{"compound": "chalcopyrite AlCuSe2", "system": "under uniaxial strain of +0.75% in the [110] direction", "method": "PET-OMat-S (machine-learned potential)", "volume [Å³ per atom]": 22.2, "experimental value": "unstrained AlCuSe2 (I-42d): volume = 21.54 Å³/atom (diffraction)"}
{"compound": "NaRbS2Zn", "space_group": "C2/c", "method": "PET-OMat-S+D3(BJ) (machine-learned potential)", "volume [Å³ per atom]": 24.9}
{"compound": "AlFe3Ga2Ni3Ta3", "space_group": "Imm2", "method": "DFT (PBEsol)", "volume [Å³ per atom]": 12.9}
{"compound": "O6V2Zn", "space_group": "Amm2", "system": "at 4 GPa", "method": "r2SCAN+D3(BJ)", "volume [Å³ per atom]": 13.9, "experimental value": "O6V2Zn (C2) at ambient pressure: volume = 11.07 Å³/atom (diffraction)"}
{"compound": "In6NbSbTe4", "space_group": "C2/m", "method": "HSEsol", "volume [Å³ per atom]": 27.5}
{"compound": "GeS2", "space_group": "I-42d", "method": "BEEF-vdW", "volume [Å³ per atom]": 25.4, "experimental value": "volume = 22.88 Å³/atom (diffraction)"}
{"compound": "AgAuGeSe4Zn", "space_group": "I-4", "method": "MS2", "volume [Å³ per atom]": 24.4}
{"compound": "Cd3Mg3S4Se2", "space_group": "P4mm", "method": "PET-OMat-S (machine-learned potential)", "volume [Å³ per atom]": 20.4}
{"compound": "Au2CaPb2Sc", "space_group": "P-3m1", "method": "r2SCAN meta-GGA", "volume [Å³ per atom]": 24.4}
{"compound": "ordered Ta0.5Nb0.5Mo2", "space_group": "P-3m1", "method": "r2SCAN+SOC", "volume [Å³ per atom]": 16.3}
{"compound": "IrPtSi2", "space_group": "Pmc21", "method": "r2SCAN+rVV10", "volume [Å³ per atom]": 14.5}
{"compound": "CdSnCl6", "space_group": "R-3", "method": "r2SCAN meta-GGA", "volume [Å³ per atom]": 25.1}
{"compound": "CuMoNi2", "space_group": "I4/mmm", "method": "HSE06 hybrid DFT", "volume [Å³ per atom]": 11.8}
{"compound": "chalcopyrite CuInS2", "space_group": "I-42d", "system": "-2% biaxial strain in the (100) plane", "method": "PET-MAD-S 1.6 (machine-learned potential)", "volume [Å³ per atom]": 21.0, "experimental value": "unstrained CuInS2 (I-42d): volume = 21.20 Å³/atom (diffraction)"}
{"compound": "ScLiO2", "space_group": "R-3m", "method": "HSE06 hybrid DFT", "volume [Å³ per atom]": 12.5}
{"compound": "Hf2InLi", "space_group": "P4/mmm", "method": "r2SCAN-L", "volume [Å³ per atom]": 19.7}